DFT results

We ran r²SCAN+U on SnVO(PO4) [P-1] (remark: without LO-TO splitting) and found that its highest zone-center phonon frequency is 1045 cm-1.

We ran r²SCAN+rVV10 on SnS2 [R-3m] (remark: without LO-TO splitting) and found that its highest zone-center phonon frequency is 361 cm-1. In experiments on SnS2 (P-3m1), the highest zone-centre phonon is 339 cm⁻¹ (single crystal, room-temperature far-infrared reflectivity).